DFT results

PBE predicts that NbP (I41md) (+0.75% biaxial strain in the (100) plane) (remark: without LO-TO splitting) has a highest-frequency Γ mode without LO–TO splitting of 380 cm-1. Experiment gives unstrained NbP (I41md) a highest zone-centre phonon of 391 cm⁻¹ (single crystal, Raman at room temperature). PBE0@PBE gives a 2D slab of In₆Se₅S (remark: doubtful) a VBM depth below vacuum of 6.91 eV.